We ran r²SCANh on GaAlN2 in P-4m2 (+1.6% biaxial strain in the (001) plane, other dimensions held) and found that its calculated smallest direct gap is 3.752 eV.

We ran DFT-r2SCAN on rhombohedral SbInO3 in R3c (remark: doubtful) and found that its calculated smallest direct gap is 3.479 eV.

We ran DFT-r2SCAN on tetragonal yttrium scandium indium nitride YScIn2N4 in I-4m2 (biaxial ε∥ = +1.5%, (001) plane) and found that its calculated smallest direct gap is 1.775 eV.

We ran rSCAN on cubic scandium nickel arsenide ScNiAs in F-43m (biaxially strained by -1.5% in the (001) plane, cell otherwise fixed) and found that its calculated smallest direct gap is 1.411 eV.

We ran DFT-HSE06 on monoclinic thallium barium tin telluride Tl2BaSn2Te4 in C2/m (+3% axial strain in the [010] direction) and found that its calculated smallest direct gap is 1.168 eV.

When cubic MgNbOsGa intermetallic in F-43m is calculated with MN15-L, the calculated smallest direct gap is 1.131 eV.

When trigonal Bi4Sb2S3 in P-3m1 (biaxial ε∥ = +2.25%, (0001) plane) is calculated with DD-r²SCANH, the calculated smallest direct gap is 0.829 eV.

We ran RS-DDH on trigonal gallium aluminum antimonide GaAl2Sb3 in P3m1 (P = 4 GPa) and found that its calculated smallest direct gap is 1.258 eV.

We ran DFT-PBEsol on K4PdPtH4 in Cmmm and found that its calculated smallest direct gap is 0.929 eV.

We ran DFT-HSE06 on AlSiP in P3m1 and found that its calculated smallest direct gap is 2.727 eV.

We ran N12 on YScAlN3 in P3m1 (+1.6% uniaxial strain along [1-100]) and found that its calculated smallest direct gap is 1.375 eV.

When trigonal ordered CdS0.8Te0.2 in P3m1 is calculated with DFT-HSE06, the calculated smallest direct gap is 0.656 eV. Experimentally, CdS0.8Te0.2 (alloy, wurtzite, P63mc) has an optical gap of 2.0 eV (film, direct allowed transition, optical transmission).

We ran DFT-HSE06 on CaPb2Br6 in R-3m and found that its calculated smallest direct gap is 3.522 eV.

We ran PBEsol+SOC on Li3Sb in Fm-3m and found that its calculated smallest direct gap is 2.191 eV. Experimentally, Li3Sb (Fm-3m) has a smallest direct gap of 3.1 eV (film, optical).

When tetragonal AgCuCdSiTe4 in I-4 is calculated with mBEEF, the calculated smallest direct gap is 0.688 eV.

When stannite Cu2ZnGeS4 in I-42m (-1% biaxial strain in the (001) plane) is calculated with DFT-HSE06, the calculated smallest direct gap is 1.752 eV, the energy relative to the unstrained cell is 1.194 meV/atom and the mean in-plane stress, positive in tension is -1.028 GPa. As measured, unstrained Cu2ZnGeS4 (stannite, I-42m) has a band gap of 2.25 eV (300 K, direct).

When Li2GeSe3 in Imm2 is calculated with SG4, the calculated smallest direct gap is 0.694 eV.

We ran DFT (LDA) on rhombohedral SrAlInSnO6 in R3 and found that its calculated smallest direct gap is 2.195 eV.

When HfZrTiS6 in Cm (+1.2% uniaxial strain along [010]) is calculated with HSE06+D3(BJ), the calculated smallest direct gap is 1.371 eV.

We ran r²SCAN-L on Ba2GeSe4 in P21/m and found that its calculated smallest direct gap is 1.681 eV.

When BiNbO4 in P2/c is calculated with evGW0@r²SCAN, the calculated smallest direct gap is 3.472 eV. Measurements on BiNbO4 (P-1) find an optical gap of 3.36 eV (at an unstated temperature, by diffuse reflectance, on a polycrystal).

When GaAsO4 in F-43m is calculated with DFT-HSE06, the calculated smallest direct gap is 4.994 eV.

When orthorhombic scandium gallium aluminum nitride ScGaAl2N4 in Pmm2 is calculated with DFT-HSE06, the calculated smallest direct gap is 3.827 eV.

When orthorhombic indium gallium aluminum arsenide InGa3AlAs5 in Imm2 is calculated with TPSSh, the calculated smallest direct gap is 1.099 eV.